With revPBE, we obtain for CoZn (10-10) [P6/mmm] (slab thickness = 11.3 Å) a calculated band gap E_g of 0.00 eV.
With GGA-PBEsol, we obtain for SrCd₂Sb₂ (11-20) [P-3m1] (slab thickness = 4.7 Å) an IP of 4.46 eV.
Calculations on alpha-SnSe [Pnma] with HSE06@PBE yield a calculated largest gap near E_F of 1.069 eV and a calculated electronic gap between occupied and empty levels of 1.069 eV. In the lab, it shows a band gap of 0.9 eV (orthorhombic GeS type).
With r²SCAN, we obtain for TaWCo6 [P4/mmm] a D(E) averaged from about 0.4 eV below to about 0.4 eV above E_F of 0.759 states/eV per atom.
With LDA, we obtain for Nb [Im-3m] a bulk modulus B_0 of 195 GPa. As measured, Nb (Im-3m) has a bulk modulus of 170.2 GPa (298 K, isothermal).
With GGA-PBEsol, we obtain for Zn₂Sn₂GeO₈ (100) [C2/m] (slab thickness = 15.6 Å) an IP of 7.31 eV.
Calculations on LuAlO3 [R3c] with r²SCAN yield a calculated largest gap near E_F of 6.047 eV and a calculated electronic gap between occupied and empty levels of 6.047 eV.
Calculations on the (100) surface of FeB-type TiSi [Pnma] (6.5 Å film) with LDA (remark: doubtful) yield a D(E) averaged from about 0.2 eV below to about 0.2 eV above E_F of 0.552 states/eV per atom.
Calculations on the (010) surface of Ca2Ge [Pnma] (9.6 Å film) with LDA (remark: doubtful: it includes the strain energy of another functional's geometry) yield a surface energy σ of 0.94 J/m^2.
With WC, we obtain for a two-dimensional crystal of Bi₂Se₂Te an electron affinity χ of 5.03 eV.
With HSE, we obtain for rocksalt CsCl (110) [Fm-3m] (slab thickness = 14.6 Å) an electron affinity χ of 1.02 eV.
Calculations on Sn2W2S4TeSe3 [P3m1] with r²SCAN (remark: doubtful: it includes the strain energy of another functional's geometry) yield a formation energy per atom of -0.27 eV/atom.